Calculated properties

With MACE-MPA-0 (machine-learned potential), we obtain for arsenic substituting for tin (As_Sn) in Co4Nb4PbSn3 in P-43m (1 of 6 replaced) an energy of substitution of -0.04 eV.

With GGA-PBEsol, we obtain for a (001) thin film of NiSi (thickness of about 11 Å, with substitution of the outermost Ni by Pd) a workfunction of 4.57 eV.

Calculations on silver substituting for zinc (Ag_Zn) in cubic perovskite F3KZn in Pm-3m (1 of 8 replaced) with GGA-PBE yield a unit cell dimension a of 4.168 Å, an avg. dopant–NN distance (6 neighbors) of 2.216 Å and a lattice volume change on a per-atom basis of 2.930 %.

Calculations on AgLi in R-3m with PET-OMat-S (machine-learned potential) yield a K0 of 39 GPa.

Calculations on a 2D form of In6SSe2Te3 with LAK (remark: doubtful: it includes the strain energy of another functional's geometry) yield a mixing enthalpy ΔH_mix with respect to In2TeSe and In2TeS in the same 2D structure of 2.290 meV per atom.

Calculations on the CuLaOSe(100) surface in P4/nmm (6.0-Å-thick slab) with GGA-PBEsol yield an electron affinity of 2.35 eV.

With GGA-PBEsol, we obtain for the CeGe2Mn2(100) surface in I4/mmm (7.9-Å-thick slab) (remark: doubtful) an E_surf of 1.84 J/m².

Calculations on La2CoIn8 in P4/mmm with GGA-PBEsol yield an electronic density of states near the Fermi level (within about 0.4 eV) of 0.470 states/eV per atom.

With r²SCAN, we obtain for the GeSeSn2Te2(11-20) surface in P3m1 (4.3-Å-thick slab) an electron affinity of 3.81 eV.

With PET-OMat-S (machine-learned potential), we obtain for HfMoN4W2 in Pm a V/N of 10.6 Å³ per atom.

With PET-OMAD-S (machine-learned potential), we obtain for cadmium substituting for magnesium (Cd_Mg) (12-fold site) in La2Mg17 in P6_3/mmc (1 of 34 replaced) an energy of substitution of -0.43 eV.

With r²SCAN, we obtain for the (110) surface of orthorhombic tridymite (O2Si) in C222_1 (13.2-Å-thick slab) a computed direct band gap of 2.416 eV. Experimentally, bulk O2Si (P42/mnm) has an optical gap of 8.75 eV (single crystal, 290 K, optical absorption threshold).

With GGA-PBEsol, we obtain for the MgTe2Zn(11-20) surface in R3m (6.6-Å-thick slab) an electron affinity of 3.64 eV.

With HSE, we obtain for the Al3AsGaP3(11-20) surface in R3m (5.8-Å-thick slab) (remark: doubtful: the step to a band edge, which was taken from another method's bands, may not hold here) a computed band gap of 1.04 eV.

With GGA-PBE, we obtain for the rock-salt CHf(110) surface in Fm-3m (6.6-Å-thick slab) a ⟨dNN⟩ of 2.171 Å, a z_max − z_min of the slab's atomic positions of 4.706 Å and a shortest interatomic distance of 2.161 Å.

Calculations on CeAgSb2 in P4/nmm with r²SCAN yield a maximum spin magnetic moment on a single atom of 0.783 μB. When it is measured, the ordered moment is 0.33 μB (tetragonal ZrCuSi2 type, for Ce, neutron powder diffraction).